mBJ predicts that I4Zr [P-43m] (ε_biax = -1% in the (001) plane) has a computed bandgap of 2.71 eV.
PBE predicts that Ba2LaAg3O7 [Pmmm] has a computed bandgap of 0.00 eV.
PBE predicts that MgTe [F-43m] has a computed bandgap of 2.35 eV. In experiments on it, the band gap is 3.6 eV.
WC predicts that K4ZnAs2 [C2221] has a computed bandgap of 0.88 eV.
rev-vdW-DF2 gives O4Sn3Zn [R3m] (at a pressure of 0.5 GPa) a computed bandgap of 1.21 eV.
HSE06 gives CdPbTe2 [P3m1] (at a pressure of 1.5 GPa) a computed bandgap of 0.84 eV.
GW (G0W0 from PBE) gives N2SiZn [R3m] a computed bandgap of 1.99 eV.
PBE predicts that 14H-SiC [P3m1] has a computed bandgap of 1.81 eV. Experimentally, SiC (2H) has a band gap of 3.33 eV (low temperature).